Crystal, Symmetry, System, Functional, Remark, Result, experiment
SnSi2CGe2, #156, -, PW91, -, density of states within about 0.2 eV of the Fermi level 0.276 states/eV per atom, -
Na5Cl3Br2, Immm, on the lattice of Ag5Cl3Br2, DFT (PBE), -, hole mass (harmonic mean over directions) 1.232 m_e, -
ScBiO3, #156, -, DFT (PBEsol), -, theoretical band gap 1.34 eV, -
Co2CuAuAs2, #115, -, DFT (PBE), -, theoretical band gap 0.00 eV, -
AlSb, #216, +1.6% biaxial strain in the (001) plane, GW (G0W0 from PBE), -, theoretical band gap 1.53 eV, "unstrained AlSb (sphalerite, F-43m): band gap = 1.6 eV (298 K)"
NdAlGe, I41md, "+2.4% biaxial strain in the (001) plane, other dimensions held", SevenNet-l3i5 (machine-learned potential), -, "energy relative to the unstrained cell 13.35 meV/atom; mean in-plane stress, positive in tension 3.779 GPa", -
Ag5Ge2, #166, +1% biaxial strain in the (10-10) plane, PET-OMat-S (machine-learned potential), -, volume 19.0 Å³ per atom, -
ilmenite-type MnGeO3, R-3, at 15 GPa, SevenNet-l3i5 (machine-learned potential), -, volume 10.1 Å³ per atom, MnGeO3 (Pbca) at ambient pressure: volume = 12.20 Å³/atom (diffraction)
Ca4Fe6WO16, Fmm2, -, PBE+U, -, volume 17.6 Å³ per atom, -
Al2Sc5N7, #166, +3% uniaxial strain along [11-20], PET-OMAD-S+D3(BJ) (machine-learned potential), -, "energy relative to the unstrained cell 10.67 meV/atom; uniaxial stress, positive in tension 11.17 GPa", -
V5B2Si, #140, -, DFT-LDA, -, volume 10.7 Å³ per atom, volume = 11.38 Å³/atom (diffraction)
GeSi2N4, #6, -, PET-OMAD-S (machine-learned potential), -, volume 11.1 Å³ per atom, -
Zr4CP4, #139, +0.75% biaxial strain in the (001) plane, DFT (PBEsol), without LO-TO splitting, top optical phonon 405 cm⁻¹, -
WMg3S6, #225, -, revPBE, -, density of states within about 0.2 eV of the Fermi level 0.534 states/eV per atom, -
ReMoS4, #160, at 3 GPa, PBE+D3(BJ), -, change in volume -4.860 %, -
PbSc2B2O7, R32, +1% uniaxial strain along [0001], DFT (PBE), -, volume 17.2 Å³ per atom, -
FePtPdNi, Pmmm, -, PW91, -, volume 13.7 Å³ per atom, -
ordered Cd0.5Hg0.5S0.75Se0.25, #156, -, DFT (PBE), doubtful, elastic constant C44 12.29 GPa; Poisson's ratio (Hill average) 0.367; longitudinal speed of sound in a polycrystal 3.331 km/s; transverse speed of sound in a polycrystal 1.526 km/s; elastic Debye temperature 169.9 K, -
VSr3BaO6, #167, -, r2SCAN meta-GGA, -, "theoretical gap between filled and empty bands at the mesh's k-points, which can be wider than the band gap (0 if under 0.1 eV) 0.45 eV", -
WSSe, #187, -2% biaxial strain in the (0001) plane, PBE+D3(BJ), -, mean electron mass 0.42 electron masses, -
δ-Al3Pd2, -, -, PET-OMat-S (machine-learned potential), -, volume 16.3 Å³ per atom, -
CuAl2-type Mo2B, -, +1% biaxial strain in the (001) plane, DFT (PBEsol), -, volume 12.1 Å³ per atom, unstrained Mo2B (I4/mcm): volume = 12.15 Å³/atom (diffraction)
SbTaO4, Pmn21, -, DFT (PBEsol), -, volume 13.7 Å³ per atom, SbTaO4 (Pnna): volume = 13.37 Å³/atom (diffraction)
CdMnTe2, #160, on the lattice of MnHgTe2, DFT (PBEsol), -, theoretical band gap 0.17 eV, "unstrained CdMnTe2 (alloy, F-43m): band gap = 2.2 eV (293 K, optical absorption edge)"